r2SCAN meta-GGA predicts that orthorhombic Sc₅Sb₂As₂S (Imm2, #44) has an electronic density of states near the Fermi level (within about 0.4 eV) of 0.256 states/eV per atom and a ΔE_mix vs. Immm Sc₅As₄S and Immm Sc₅Sb₄S of 36.57 meV/atom.

BEEF-vdW predicts that the (010) surface of Rb2CaZn2Se4 (C2/m) (8.2 Å film) (remark: doubtful: it includes the strain energy of another functional's geometry) has a surface energy of 0.5 J/m2.

HSE06 hybrid DFT predicts that a neutral vacant potassium site in tetragonal KCuH₂ (I4̄2d, #122) (32-atom cell, from the pure elements) (remark: doubtful: it includes the strain energy of another functional's geometry) has an E_f of 1.8 eV.

r²SCAN+SOC predicts that the (110) surface plane of cubic PdCuZnAl (F4̄3m, #216) (10.6 Å film) (remark: doubtful: the k-mesh, or the interpolation on it, may be too coarse) has an electronic density of states near the Fermi level (within about 0.2 eV) of 0.311 states/eV per atom.

HSE06 hybrid DFT gives tetragonal PdTl₂Br₂Cl₄ (I4/mmm, #139) a calculated band gap of 1.7 eV.

r²SCAN+SOC predicts that tantalum on the titanium site in orthorhombic TiNi₄Cu₃ (Fmmm, #69) (1 in 4) has an energy of substitution of 0.5 eV.

optPBE-vdW predicts that the (101̄0) surface plane of zeta′-Au₅Sn (8.8 Å film) has an electronic density of states near the Fermi level (within about 0.2 eV) of 0.289 states/eV per atom.

r2SCAN meta-GGA gives bismuth on the selenium site in tetragonal Sr₃Sc₂Cu₂O₅Se₂ (I4/mmm, #139) (1 in 4) a calculated maximum gap around the Fermi energy of 1.519 eV and a calculated E_gap (HOMO-LUMO) of 0.000 eV. Experiment gives undoped Sr3Sc2Cu2O5Se2 (I4/mmm) a band gap of 2.9 eV.

DFT (PBEsol) gives the (100) surface plane of tetragonal SrPd₂Au₄ (I4/mmm, #139) (10.4 Å film) a work function φ of 4.7 eV.

DFT (PBEsol) predicts that the (100) surface plane of orthorhombic Cd₃S₂Te (Imm2, #44) (8.5 Å film) has a calculated band gap of 1.6 eV.

HSE06 hybrid DFT predicts that zinc on the silicon site (site 4 of 4) in tetragonal NbW₃Si₈ (P4/mmm, #123) (1 in 32) (remark: doubtful: it includes the strain energy of another functional's geometry) has an energy of substitution of 1.4 eV.

MACE-MPA-0 (machine-learned potential) gives orthorhombic Mg₃HfTi₂Pd₆ (Cmmm, #65) an atomic volume of 17 Å³/atom.

rVV10 predicts that a sheet of Bi2Sb2S3Te3 (Pm) (1 layer) has a hole effective mass (harmonic mean over directions) of 0.429 m_0.

HISS gives the (010) surface plane of monoclinic Ti₂WCu₄Al (P2₁/m, #11) (8.4 Å film) an electronic density of states near the Fermi level (within about 0.2 eV) of 0.323 states/eV per atom.

OFR2 predicts that bromine on the iodine site in rhombohedral Ba₂AgO₆I (R3̄, #148) (1 in 4) has a calculated maximum gap around the Fermi energy of 0.569 eV and a calculated E_gap (HOMO-LUMO) of 0.269 eV.

HSE06 hybrid DFT gives a (110)-oriented slab of LaYRhCu (about 10 Å thick, with Sc for the outermost La) a work function φ of 3.1 eV.